Computed values

Within PBE, a neutral niobium vacancy (V_Nb) in tetragonal HfNbC2 [P4/mmm, No. 123] (32-atom cell) is found to have a density of electronic states g(E) within roughly 0.4 eV on either side of the Fermi level of 0.261 states/eV per atom.

monoclinic HfTiGe2Si2 (100) [C2, No. 5] (4.3 Å film) was studied in PBE, where its work function Φ equals 4.21 eV.

As measured, CrPb2O5 (C2/m) has a band gap of 2.2 eV (film, spectral photoconductivity). phoenicochroite (CrPb2O5) was studied in r2SCAN, where its computed widest DOS gap near the Fermi level EF equals 1.918 eV and its computed occupied-unoccupied gap equals 1.918 eV.

In the lab, bulk Se0.5Te0.5 (alloy, P3121) shows an optical gap of 0.75 eV (approximate, nominal composition, optical absorption). The (100) surface of TeSe [C2] (22.3 Å film) was studied in HSE06@PBE, where its computed Eg (direct) equals 0.855 eV.